First-principles data

KAg2SbSe4 (space group I-42m, no. 121) ((100) plane strained biaxially by -1%) was studied in HISS, where its calculated VBM–CBM gap equals 1.5 eV. Ca4PBiCl2 (space group P2/m) was studied in HSE06 hybrid DFT, where its D_calc equals 3.396 g/cc, its mean nearest-neighbour (NN) spacing equals 2.947 Å, its cell length a equals 7.405 Å, its b equals 4.344 Å, its c lattice constant equals 7.730 Å and its ∠(a, c) of the conventional cell equals 112.1 deg. Mg3Cu2Se5 (space group R-3m, no. 166) was studied in r2SCAN meta-GGA, where its atomic volume equals 19 Å3/atom. gamma′-Ni3Al (uniaxial strain ε = +2% along [001]) was studied in revTPSS, where its magnetic moment equals 0.2 Bohr magnetons per atom. In the lab, unstrained Ni3Al (Pm-3m) shows a saturation moment per atom of 0.0563 μB (magnetization measurement). Within r2SCAN meta-GGA, ordered Ga0.5Al0.5As0.5Sb0.5 (space group R3m, no. 160) is found to have an atomic volume of 26 Å3/atom. NbPt5 (space group P2/m, no. 10) was studied in optPBE-vdW, where its atomic volume equals 16 Å3/atom. chalcopyrite LiInTe2 ((110) plane strained biaxially by +2.4%) was studied in r2SCAN+D3(BJ), where its strain energy equals 5.820 meV/atom and its avg. in-plane stress (+ = tension) equals 1.186 GPa. Within LAK, InAu2Sb (space group R-3m, no. 166) (remark: doubtful: it includes the strain energy of another functional's geometry) is found to have a heat of formation of 0.0 eV per atom. BiSbS2Te (space group Cm) was studied in rVV10, where its heat of formation equals -0.3 eV per atom. Within HSE06 hybrid DFT, V3Ir (space group Fm-3m, no. 225) is found to have a DOS near EF (about ±0.2 eV) of 0.278 states/eV per atom and an average vF of 3.055 10⁵ m/s. Within HSE06 hybrid DFT, ordered MgS0.5Se0.5 (space group P-4m2, no. 115) (constrained to the Pt2SSe lattice) is found to have a calculated VBM–CBM gap of 0.7 eV. Within vdW-DF2, CdZn5Se6 (space group R3m) (on the lattice of CdZn5S6) is found to have a calculated minimum direct band gap of 0.770 eV. Experiment gives unstrained CdZn5Se6 (alloy, F-43m) a band gap of 2.43 eV (295 K, free-exciton photoluminescence). Within AM05, Ba2Sr3Pd (space group Immm, no. 71) is found to have a DOS near EF (about ±0.2 eV) of 0.988 states/eV per atom. Within MACE-MPA-0 (machine-learned potential), B3N2P (space group Imm2, no. 44) ((100) plane strained biaxially by +3.6%) (remark: doubtful: it relaxed to a cell whose proportions differ from the given one's by over 8%) is found to have an atomic volume of 8 Å3/atom. Cd2Hg4STe5 (space group P3m1, no. 156) (uniaxial strain ε = +1.5% along [1-100]) was studied in DFT (PBEsol), where its lowest q = 0 optical phonon frequency ν_opt (minus sign if imaginary) equals 14.75 cm⁻¹. Within r2SCAN+SOC, TiIrRhCd (space group F-43m) is found to have a heat of formation of -0.5 eV per atom. HfAl7 (space group Fm-3m) was studied in OFR2, where its atomic volume equals 17 Å3/atom. Ca2Hf3O8 (space group C2/m, no. 12) (applied [100]–[010] shear of +1.5%) was studied in r2SCAN+D3(BJ), where its calculated minimum direct band gap equals 4.884 eV. Within DFT (PBEsol), Sc5In (space group P-62m, no. 189) is found to have a (ρλ)_ab of 29.71 10⁻¹⁶ Ω m², a ρλ along the c-axis of 9.483 10⁻¹⁶ Ω m², a ν_VRH of 0.283, a longitudinal acoustic velocity (polycrystalline average) of 5.033 km/s, a polycrystalline shear wave velocity of 2.766 km/s and a Debye temperature ΘD from the average sound velocity of 323.1 K. Within HSEsol, W2TaMo3 (space group P4mm, no. 99) (constrained to the Ti2TaMo3 lattice) is found to have a DOS near EF (about ±0.2 eV) of 0.370 states/eV per atom. Within r2SCAN+D3(BJ), SrAgPO4 (space group I-4, no. 82) is found to have an atomic volume of 17 Å3/atom. Within r2SCAN meta-GGA, SeO3 (space group P6322, no. 182) is found to have an atomic volume of 9 Å3/atom. As measured, SeO3 (P-421c) has a volume of 15.32 Å³/atom (diffraction). Pt4GaSi (space group P4/mmm) was studied in r2SCAN meta-GGA, where its cell length a equals 4.055 Å, its c lattice constant equals 5.778 Å, its D_calc equals 15.35 g/cc and its mean nearest-neighbour (NN) spacing equals 2.472 Å. Within DFT-LDA, Ba2Fe2OS2F2 (space group I4/mmm, no. 139) is found to have a magnetic moment of 0.8 Bohr magnetons per atom.